Computed values

Formula; Symmetry; Case; Functional; Remark; Result; measured
rhombohedral BiAlO₃; R3c; -; vdW-DF2; -; "calculated largest spacing between adjacent energy levels near the Fermi level 3.213 eV; calculated E_LUMO − E_HOMO 3.213 eV"; -
MgZn₃STe₃; Amm2; neutral S vacancy, 32-atom cell; HISS; -; "calculated largest spacing between adjacent energy levels near the Fermi level 1.970 eV; calculated E_LUMO − E_HOMO 1.970 eV"; -
AgNO3; R-3c; neutral N vacancy, 30-atom cell; GGA-PBEsol; doubtful; calculated largest spacing between adjacent energy levels near the Fermi level 0.904 eV; -
Sn₄PtS₁₀; P3̄m1; neutral Pt on the Sn site (site 2 of 2), 45-atom cell; HSE06+D3(BJ); -; "calculated largest spacing between adjacent energy levels near the Fermi level 1.617 eV; calculated E_LUMO − E_HOMO 1.617 eV"; -
Li4Cl3Br; Pm-3m; neutral Cl-on-Br antisite, 32-atom cell; RS-DDH; -; "calculated largest spacing between adjacent energy levels near the Fermi level 8.567 eV; calculated E_LUMO − E_HOMO 8.567 eV"; -
In₂Al₃P₂As₃; Cm; -; DD-RSH-CAM; -; "calculated largest spacing between adjacent energy levels near the Fermi level 2.099 eV; calculated E_LUMO − E_HOMO 2.099 eV"; -
Ga2AlAs2Sb; Pm; -; PBE0; -; "calculated largest spacing between adjacent energy levels near the Fermi level 1.748 eV; calculated E_LUMO − E_HOMO 1.748 eV"; -
LuScCu₂O₂Se₂; P4mm; Hf substitutional on Lu, 1 in 4; HSE06 hybrid DFT; -; "calculated largest spacing between adjacent energy levels near the Fermi level 2.031 eV; calculated E_LUMO − E_HOMO 0.000 eV"; -
NaAgCl6; P-1; Br substituting for Cl (3-fold site), 1 in 24; HSE06+D3(BJ); -; "calculated largest spacing between adjacent energy levels near the Fermi level 2.364 eV; calculated E_LUMO − E_HOMO 1.961 eV"; -
Ca₃MnNiO₆; R3̄c; neutral Ni on the Mn site, 44-atom cell; GW (G0W0 from r2SCAN); not the ground state; "calculated largest spacing between adjacent energy levels near the Fermi level 3.242 eV; calculated E_LUMO − E_HOMO 3.242 eV"; -
InGa₅Se₂S₄; Cm; Cl substitutional on Se (site 2 of 2), 1 in 6; r2SCAN+D3(BJ); -; "calculated largest spacing between adjacent energy levels near the Fermi level 1.124 eV; calculated E_LUMO − E_HOMO 0.000 eV"; -
scheelite-type barium tungsten oxide; -; -; GW (G0W0 from r2SCAN); -; "calculated largest spacing between adjacent energy levels near the Fermi level 7.130 eV; calculated E_LUMO − E_HOMO 7.130 eV"; -
K₆Fe₂O₅; Cm; H substitutional on O (site 2 of 3), 1 in 10; PBEsol+U; -; "calculated largest spacing between adjacent energy levels near the Fermi level 0.724 eV; calculated E_LUMO − E_HOMO 0.724 eV"; -
K2NiF4-type calcium orthosilicate; -; Ru substitutional on Si, 1 in 5; HSE06 hybrid DFT; -; "calculated largest spacing between adjacent energy levels near the Fermi level 2.039 eV; calculated E_LUMO − E_HOMO 1.992 eV; net spin magnetization integrated over the cell 2 Bohr magnetons; max. atomic spin moment ms 1.230 Bohr magnetons"; -
Cs₂PdSeTe; Imm2; neutral Pd on the Te site, 35-atom cell; optB88-vdW; -; "calculated largest spacing between adjacent energy levels near the Fermi level 0.835 eV; calculated E_LUMO − E_HOMO 0.835 eV"; -
cubic perovskite potassium tantalum oxide; -; S substitutional on O, 4.17% S; HSE06 hybrid DFT; -; "calculated largest spacing between adjacent energy levels near the Fermi level 3.077 eV; calculated E_LUMO − E_HOMO 3.077 eV"; KTaO3 (Pm-3m): band gap 3.6 eV (n-type)
Nb₂Sn₃S₆Se₄; P1; -; B3LYP; -; "calculated largest spacing between adjacent energy levels near the Fermi level 0.808 eV; calculated E_LUMO − E_HOMO 0.808 eV"; -
SnZnO₂; Pm; -; HLE16; -; "calculated largest spacing between adjacent energy levels near the Fermi level 1.959 eV; calculated E_LUMO − E_HOMO 1.959 eV"; -
CsCuZnSe2; Cmme; S substituting for Se, 25% S; SCAN+rVV10; -; "calculated largest spacing between adjacent energy levels near the Fermi level 2.261 eV; calculated E_LUMO − E_HOMO 2.261 eV"; -
eulytine (bismuth orthosilicate); -; Te substitutional on Si, 1 in 6; GGA-PBEsol; -; "calculated largest spacing between adjacent energy levels near the Fermi level 2.624 eV; calculated E_LUMO − E_HOMO 2.624 eV"; undoped Bi4Si3O12 (I-43d): optical gap 4.35 eV (single crystal, transmission cut-off wavelength)
BaMg₂SbBi; P3m1; -; HSE06 hybrid DFT; -; "calculated largest spacing between adjacent energy levels near the Fermi level 1.276 eV; calculated E_LUMO − E_HOMO 1.276 eV"; -
Ga₇AlSe₇S; P3m1; neutral Al on the Ga site (site 4 of 7), 48-atom cell; PBEsol+D3(BJ); -; "calculated largest spacing between adjacent energy levels near the Fermi level 0.975 eV; calculated E_LUMO − E_HOMO 0.975 eV"; -
CdZn₂Te₃; Cc; Cu substitutional on Cd, 1 in 6; r2SCAN meta-GGA; -; "calculated largest spacing between adjacent energy levels near the Fermi level 1.485 eV; calculated E_LUMO − E_HOMO 0.000 eV"; -
Zn₂CrAl₃O₈; R3̄m; Pb substitutional on Cr, 1 in 4; r2SCAN meta-GGA; doubtful; calculated largest spacing between adjacent energy levels near the Fermi level 1.275 eV; -
orthorhombic barium silicide; Pnma; F substitutional on Si (site 1 of 3), 3.12% F; HSEsol; -; "calculated largest spacing between adjacent energy levels near the Fermi level 0.680 eV; calculated E_LUMO − E_HOMO 0.680 eV; net spin magnetization integrated over the cell 1 Bohr magnetons"; undoped BaSi2 (Pnma): band gap 1.3 eV
K₃VO₈; I4̄2m; Ta substitutional on vanadium, 1 in 4; GGA-PBEsol; -; "calculated largest spacing between adjacent energy levels near the Fermi level 1.664 eV; calculated E_LUMO − E_HOMO 1.133 eV"; -
rocksalt baria; -; Rb substitutional on Ba, 1 in 27; r2SCAN meta-GGA; -; "calculated largest spacing between adjacent energy levels near the Fermi level 2.526 eV; calculated E_LUMO − E_HOMO 0.000 eV"; undoped BaO (Fm-3m): band gap 3.9 eV
CdO (cadmium monoxide); P6₃mc; neutral O vacancy (site 1 of 2), 32-atom cell; HSE06 hybrid DFT; -; "calculated largest spacing between adjacent energy levels near the Fermi level 1.062 eV; calculated E_LUMO − E_HOMO 1.062 eV"; undoped CdO (Fm-3m): optical gap 2.5 eV (direct)
K3NaP2O6F2; P-3m1; neutral Na-on-K antisite (6-fold site), 42-atom cell; HSE06 hybrid DFT; -; "calculated largest spacing between adjacent energy levels near the Fermi level 6.449 eV; calculated E_LUMO − E_HOMO 6.449 eV"; -
Rb₂PtH₆; Fm3̄m; neutral Rb vacancy, 36-atom cell; HSE06 hybrid DFT; -; "calculated largest spacing between adjacent energy levels near the Fermi level 4.651 eV; calculated E_LUMO − E_HOMO 0.000 eV; net spin magnetization integrated over the cell 1 Bohr magnetons; max. atomic spin moment ms 0.024 Bohr magnetons"; -
ordered Hg₀.₅Zn₀.₅Te; P1; neutral Hg vacancy (site 2 of 3), 24-atom cell; HSE06 hybrid DFT; -; "calculated largest spacing between adjacent energy levels near the Fermi level 1.062 eV; calculated E_LUMO − E_HOMO 0.000 eV"; -
Cd₇S₂Se₃Te₂; Cm; I substitutional on Te (site 1 of 2), 1 in 6; HSE06 hybrid DFT; -; "calculated largest spacing between adjacent energy levels near the Fermi level 0.580 eV; calculated E_LUMO − E_HOMO 0.000 eV"; -